Crystal  Symmetry  System  Functional  Remark  Result  measured
Na2FeO4 (sodium ferrate)  Cmcm  under biaxial strain of -2.4% in the (001) plane, other dimensions fixed  PET-OMat-S (machine-learned potential)  -  energy relative to the unstrained cell 4.385 meV/atom; mean in-plane stress, positive in tension -2.122 GPa  -
LiZrS2  R3m  -  DFT (PBE)  -  density of states within about 0.2 eV of the Fermi level 0.383 states/eV per atom; mean Fermi velocity 5.133 10⁵ m/s  -
LiNbO3  C2/m  +0.5% uniaxial strain along [010]  DFT-LDA  -  hole mass (harmonic mean over directions) 1.454 m_e  -
Zr2CSn MAX phase  P6_3/mmc  -  DFT (PBE)  -  lowest optical phonon at the zone centre (negative if imaginary) 65.54 cm⁻¹  -
InB3P4  R3m  -  PET-OMAD-S (machine-learned potential)  -  elastic constant C11 227.2 GPa; elastic constant C12 69.82 GPa; elastic constant C13 32.49 GPa; elastic constant C33 77.58 GPa; elastic constant C44 -131.2 GPa  -
InGaPSb  Pmm2  under biaxial strain of +2% in the (001) plane, other dimensions fixed  B3PW91  doubtful: the run may have ended in a false, metastable or unconverged electronic or spin state  calculated band gap 0.4 eV  -
GeSb2S4  -  ultrathin sheet  SevenNet-0 (machine-learned potential)  -  lowest optical phonon at the zone centre (negative if imaginary) 24.89 cm⁻¹  -
cubic SrTiO3  Pm-3m  +1.6% uniaxial strain along [111]  PBEsol0  -  calculated band gap 3.9 eV  unstrained SrTiO3 (perovskite, Pm-3m): band gap = 3.1 eV (indirect)
α-silicon nitride  P31c  -  PBE0@PBE  -  calculated smallest direct gap 6.936 eV  optical gap = 5.6 eV (powder, diffuse reflectance edge)
ScInN2  R-3m  +2% (10-10) biaxial strain  DFT (PBEsol)  -  lattice constant a 3.240 Å; lattice constant c 15.88 Å; density 6.380 g/cm³; mean distance to the nearest neighbour 2.250 Å; shortest distance from N to its first shell of neighbours 2.233 Å; longest distance from N to its first shell of neighbours 2.365 Å  -
GeSb2STe3  -  sheet, -3% uniaxial strain in its plane, at right angles to a shortest lattice vector  DFT (PBEsol)  doubtful  electron affinity 4.5 eV  -
NaSc2FeO6  R-3  -  r2SCAN meta-GGA  -  volume 11 Å³/atom  -
GeSb2Se2Te2  -  ultrathin sheet, +2.4% equibiaxial in-plane strain  GLLB-SC  -  mean electron mass 0.14 m_e  -
GeSi2O6  C2  +1% [001] uniaxial strain  HSE06@PBE  -  calculated band gap 6.7 eV  -
Zr3Mo2N5  R-3m  -  DFT (PBEsol)  -  volume 11 Å³/atom  -
WMoO6  Cmm2  at 9 GPa  DFT (PBE)  doubtful  hole mass (harmonic mean over directions) 1.772 m_e  -
SiO2  P6222  -2.4% uniaxial strain along [1-100]  non-SCC DFTB (tight binding)  -  energy relative to the unstrained cell 2.831 meV/atom; uniaxial stress, positive in tension -2.840 GPa  -
AlCu  R-3m  +1.5% [0001] uniaxial strain  TPSS  -  density of states within about 0.2 eV of the Fermi level 0.323 states/eV per atom; mean Fermi velocity 9.359 10⁵ m/s  -
ilmenite-type MnSnO3  R-3  -0.75% biaxial strain in the (0001) plane  DFT-LDA  -  largest spin moment on one atom 4.731 μB  -
YLiTi2O6  Pmn2_1  -  SevenNet-0 (machine-learned potential)  -  lowest optical phonon at the zone centre (negative if imaginary) 109.2 cm⁻¹  -
In2GaAlO6  P-6m2  -1.5% (0001) biaxial strain  GW (G0W0 from PBE)  -  calculated band gap 3.7 eV  -
CrWN2  Pmm2  -  DFT (PBE)  -  density of states within about 0.2 eV of the Fermi level 0.644 states/eV per atom; mean Fermi velocity 3.277 10⁵ m/s  -
ZrNb3O8  P2/m  -  DFT (PBEsol)  -  energy of formation -2.8 eV/atom  -
B2AsP  R3m  -  rSCAN  -  volume 13 Å³/atom  -